Q: What does r²SCAN+D3(BJ) give for C6H4F4Br2N2 (space group P-1) (on the lattice of C6H4F4I2N2)?
A: The calculated minimum direct energy gap is 3.629 eV.

Task: estimate the DFT-LDA result for CaMn2P2 (space group I4/mmm, No. 139) ((001) biaxial strain, ε = -1%).
Answer: total magnetic moment per atom 0.39 μB per atom

Task: estimate the HSE06 hybrid DFT result for Co5Al6 (space group Immm, No. 71).
Answer: density of states within about 0.4 eV of the Fermi energy 0.251 states/eV per atom

Task: estimate the HSE06+D3(BJ) result for SnTiS2Se2 (space group P-1, No. 2) (with the lattice vectors of SnSiS2Se2).
Answer: calculated E_gap 0.00 eV

Task: estimate the r2SCAN meta-GGA result for GdSbSO2 (space group Cm, No. 8).
Answer: total magnetic moment per atom 1.40 μB per atom

Task: estimate the PET-MAD-S 1.6 (machine-learned potential) result for RbLiZrF6 (space group P312, No. 149) (remark: without LO-TO splitting).
Answer: highest optical phonon frequency at Γ 569 cm-1

Task: estimate the HSE06 hybrid DFT result for B3 ZnO (strained +1.12% in shear between [110] and [001]).
Answer: calculated minimum direct energy gap 2.377 eV and median energy of optical excitations 9.121 eV
In experiments on unstrained ZnO (zinc blende, F-43m), the band gap is 3.27 eV.

Q: What does DFT (PBEsol) give for ordered Al0.5Ga0.5B2 (space group Immm, No. 71)?
A: The enthalpy of formation is 0.14 eV/atom.

Task: estimate the r2SCAN meta-GGA result for stannite-type Cu2CdSiTe4 ((110) biaxial strain, ε = -1.2%).
Answer: average electron effective mass 0.20 m0

Task: estimate the r2SCAN meta-GGA result for BaIn3 (space group Pm-3m, No. 221) (remark: doubtful).
Answer: ⟨vF⟩ 7.367 10⁵ m/s

Q: What does rev-vdW-DF2 give for FeAl (space group Pm-3m, No. 221) ((111) biaxial strain, ε = -0.8%)?
A: The volume per atom is 11.5 A^3/atom.
As measured, unstrained FeAl (Pm-3m) has a volume of 12.32 Å³/atom (diffraction).

Task: estimate the MACE-MPA-0 (machine-learned potential) result for MgPtGa (space group P-62m, No. 189).
Answer: ΔE (vs. I4mm phase) -115.0 meV/atom

Q: What does r2SCAN meta-GGA give for CaO6Br2 (space group C2/c, No. 15)?
A: The hole effective mass (harmonic mean over directions) is 1.978 m0, the Voigt–Reuss–Hill shear modulus is 16.96 GPa, the VRH-averaged elastic modulus E is 43.90 GPa, the Poisson's ratio (Hill) is 0.294 and the longitudinal wave speed cL in a polycrystal is 4.015 km/s.

Task: estimate the HSE06 hybrid DFT result for Cs4CdZnGe2 (space group C2/m, No. 12) ((001) biaxial strain, ε = +1.5%).
Answer: calculated minimum direct energy gap 0.794 eV

Task: estimate the HSE06 hybrid DFT result for Sr2CN2H2 (space group P-3m1).
Answer: calculated E_gap 4.15 eV

Q: What does r2SCAN meta-GGA give for TaIr2 (space group Cmmm) (-1.5% uniaxial strain along [100])?
A: The maximum distance from Ir to its first-shell neighbors is 2.904 Å and the average lateral strain is 0.518 %.

Q: What does DFT-LDA give for Na2MnS2 (space group Ibam, No. 72) (remark: not the ground state; doubtful: it includes the strain energy of another functional's geometry)?
A: The enthalpy of formation is -0.93 eV/atom.

Task: estimate the DD-r²SCANH result for C6Cl2N2S4 (space group P21/c, No. 14) (pressurized to 6 GPa).
Answer: calculated minimum direct energy gap 1.216 eV

Q: What does r2SCAN meta-GGA give for LiLa2AuO2Se2 (space group P-4m2)?
A: The enthalpy of formation is -2.44 eV/atom.

Task: estimate the HSE06+BSE result for HP1-SiS2.
Answer: ground-state direct-exciton binding energy 0.839 eV, optical gap (lowest bright exciton) 3.881 eV and n_BSE(589 nm) 2.266

Q: What does MACE-MPA-0 (machine-learned potential) give for Y3Al3Ta2O14 (space group C2, No. 5)?
A: The enthalpy of formation is -3.25 eV/atom.

Q: What does DFT (PBEsol) give for tiemannite (HgSe) (strained +2.4% in shear between [110] and [001])?
A: The calculated E_gap is 0.00 eV.
Experimentally, unstrained HgSe (F-43m) has a band gap of 0.0 eV (zero-gap material).

Task: estimate the HSE06 hybrid DFT result for Mg4NiO5 (space group C2/m) (spins parallel).
Answer: largest local spin magnetic moment μ_spin 1.696 Bohr magnetons

Q: What does HISS give for IrMn (space group P4/mmm) (+1.5% biaxial strain in the (001) plane)?
A: The calculated E_gap is 0.00 eV.